Task: estimate the DFT-r2SCAN result for tetragonal Li₃ZnH₅ in I4/mcm, tetragonal.
Answer: mean atomic volume 9.1 Å^3/atom

Q: What does DFT-HSE06 give for orthorhombic CsCdSbTe₂S in Cmc2₁, orthorhombic?
A: The calculated bandgap is 1.36 eV.

Task: estimate the DFT-r2SCAN result for hexagonal Li₃OF in P6₃/mmc, hexagonal.
Answer: enthalpy of formation -2.40 eV per atom

Task: estimate the a study of an altermagnet's splitting in HSE06 (with r²SCAN+rVV10's k-mesh correction) result for monoclinic RbAgCuF₆ in C2/c, monoclinic.
Answer: mean AM spin splitting at the HSE06 level 0.032 eV

Task: estimate the DFT-PBE result for orthorhombic Li₂PdO₂ in Immm, orthorhombic.
Answer: mean atomic volume 10.6 Å^3/atom
Measurements on it find a volume of 10.41 Å³/atom (diffraction).

Task: estimate the DFT-PBE result for CeRh2Ga2 in P4/nmm.
Answer: density 8.66 g/cc, decomposition energy (negative if stable) 12 meV per atom, cohesive energy Ec 4.97 eV per atom and electronic DOS g(EF) 1.44 per eV per atom

Task: estimate the r²SCAN+rVV10 result for monoclinic Ra₃Ba₅Pb₄ in Pm, monoclinic.
Answer: enthalpy of formation -0.71 eV per atom

Task: estimate the DFT-r2SCAN result for orthorhombic TcP₄ in Pbca, orthorhombic.
Answer: mean atomic volume 15.7 Å^3/atom

Q: What does DFT-r2SCAN give for orthorhombic potassium sodium hexafluorosilicate (KNaSiF₆) in Pna2₁, orthorhombic?
A: The enthalpy of formation is -3.37 eV per atom.

Task: estimate the DFT-PBE result for tetragonal Ta₅OsB₄ in P4/mnc, tetragonal.
Answer: calculated bandgap 0.00 eV

Q: What does DFT-PBE give for hexagonal lithium borohydride?
A: The density is 0.64 g/cc, the decomposition energy (negative if stable) is 29 meV per atom and the cohesive energy Ec is 3.13 eV per atom.
Measurements on LiBH4 (Pnma) find a density of 0.666 g/cm³.

Q: What does DFT-r2SCAN give for hexagonal CoZr₂NbS₆ in P6₃22, hexagonal?
A: The mean atomic volume is 18.9 Å^3/atom.